## zirconia (ZrO2) (P42/nmc, No. 137), biaxially strained by +1.2% in the (001) plane
optB88-vdW results
remark: without LO-TO splitting
highest phonon wavenumber at q = 0 (without LO–TO splitting): 622 cm-1
expt.: unstrained ZrO2 (tetragonal, P42/nmc): highest zone-centre phonon = 648 cm⁻¹ (powder, Raman spectroscopy)

## HfTa3NbC5 (Imm2), -0.75% biaxial strain in the (001) plane
PBE results
density of states within about 0.2 eV of the Fermi energy: 0.289 states/eV per atom
E_strain: 2.716 meV/atom
mean biaxial stress (tension positive): -5.027 GPa

## CdCoTe2 (R3m)
optB88-vdW results
remark: not the ground state
ΔEf: -0.01 eV atom⁻¹

## Ti2SiGe (P2/m), +3% biaxial strain in the (001) plane
PBE results
volume: 16.2 A^3/atom